1. Au2ZnAl (space group P4mm): r2SCAN formation energy -0.31 eV/atom
2. C40 TiSi2 (space group P6222): r2SCAN formation energy -0.50 eV/atom; vs expt.: TiSi2 (Fddd): formation enthalpy -171 kJ/mol (solute-solvent drop calorimetry)
3. β-WB (space group Cmcm): r2SCAN formation energy -0.36 eV/atom; vs expt.: WB (tetragonal, I41/amd): formation enthalpy -71.1 kJ/mol, or -0.368 eV/atom (298 K)
4. Ba2Rh2Sn (space group Immm): r2SCAN+rVV10 formation energy -0.45 eV/atom
5. Ca5As3 (space group P63/mcm): r2SCAN formation energy -1.31 eV/atom
6. CaCoZr(PO4)3 (space group R3c): r2SCAN+U formation energy -2.73 eV/atom
7. ZrTiS6 (space group Pm): r2SCAN+rVV10 formation energy -1.28 eV/atom
8. langbeinite-type Na2Mg2(SO4)3: r2SCAN formation energy -2.05 eV/atom
9. SrHgSn (space group P63mc): r2SCAN formation energy -0.64 eV/atom
10. KLaTe2 (space group R-3m): HSEsol formation energy -1.69 eV/atom
11. YAlSe3 (space group P21/c): HSE06 formation energy -1.52 eV/atom
12. tetragonal Fe2B (space group I4/mcm): r2SCAN formation energy -0.25 eV/atom; vs expt.: formation enthalpy -66.9 kJ/mol, or -0.231 eV per atom (at 298 K)
13. Mg15Cd (space group P-6m2): r2SCAN formation energy -0.01 eV/atom
14. scheelite-type KTcO4: HSE06 formation energy -1.67 eV/atom; vs expt.: formation enthalpy -1035.1 kJ/mol (298 K)
15. Li4PbMnO6 (space group C2): r2SCAN+U formation energy -1.90 eV/atom
16. SrAu2Ga2 (space group P4/nmm): r2SCAN formation energy -0.64 eV/atom